First-principles data

Co2UO6 in #136, spin-unpolarized by DFT (r2SCAN) => V/N 10 Å^3/atom
HfTaTc in #63 by DFT (r2SCAN) => V/N 18 Å^3/atom
Cs2PdBr6 in I4/mmm by r2SCAN+rVV10 => V/N 32 Å^3/atom
Li2VO2N in #44 by r2SCAN+rVV10 => V/N 11 Å^3/atom
CsTlTeO3 in #14 by r2SCAN+rVV10 => V/N 23 Å^3/atom
LiZnI7 in P1 by DFT (r2SCAN) => V/N 41 Å^3/atom
YBiBr6 in #146 by r2SCAN+rVV10 => V/N 35 Å^3/atom
nitrate of potash phase II by DFT (r2SCAN) => V/N 16 Å^3/atom [expt.: volume = 15.96 Å³/atom (298 K, diffraction)]
LaRhSe in #216 by r2SCAN+rVV10 => V/N 23 Å^3/atom
CsK2Cu3As2 in R-3m by r2SCAN+rVV10 => V/N 25 Å^3/atom
Li4Zn5Si3 in #187 by r2SCAN+rVV10 => V/N 15 Å^3/atom
InGaO3 in #160 by hybrid DFT (HSE06) => V/N 11 Å^3/atom [expt.: InGaO3 (P63/mmc): volume = 11.42 Å³/atom (diffraction)]
LuPt2 in #74 by DFT (r2SCAN) => V/N 19 Å^3/atom
LiI3·2H2O in #1 by r2SCAN+rVV10 => V/N 20 Å^3/atom
Cs2Mo3O9(SeO3) in #173 by DFT (r2SCAN) => V/N 16 Å^3/atom
ThNiGe in #216 by DFT (r2SCAN) => V/N 21 Å^3/atom
YSCl in #59 by r2SCAN+D4 => V/N 27 Å^3/atom
Mg2IrH3 in #123 by DFT (r2SCAN) => V/N 11 Å^3/atom
Mg4ScO4N in #59 by DFT (r2SCAN) => V/N 10 Å^3/atom
LiBaInAs2 in #36 by hybrid DFT (HSE06) => V/N 27 Å^3/atom
beta-SrBr2 in Fm-3m by DFT (r2SCAN) => V/N 34 Å^3/atom [expt.: SrBr2 (P4/n): volume = 32.08 Å³/atom (diffraction)]
Lu2Ni2I in #194 by r2SCAN+rVV10 => V/N 22 Å^3/atom
LaSiH in Cmcm by DFT (r2SCAN) => V/N 18 Å^3/atom
CaCd4Ge3 in P4/mmm, no spin by DFT (r2SCAN) => V/N 23 Å^3/atom
CuMgF5 in #15 by DFT (r2SCAN) => V/N 12 Å^3/atom
ThRu in Cmcm by DFT (r2SCAN) => V/N 22 Å^3/atom
MgZr2N3 in #12 by DFT-PBEsol => V/N 11 Å^3/atom
Na4RhH4 in #87 by r2SCAN+rVV10 => V/N 13 Å^3/atom
K2PdPt in P-4m2 by optB86b-vdW => V/N 33 Å^3/atom
SrTa2Cl12 in #98, spin-unpolarized by r2SCAN+rVV10 => V/N 28 Å^3/atom
LaZnSbO in P4/nmm by DFT (r2SCAN) => V/N 21 Å^3/atom
Pb3Bi in #63 by DFT (r2SCAN) => V/N 32 Å^3/atom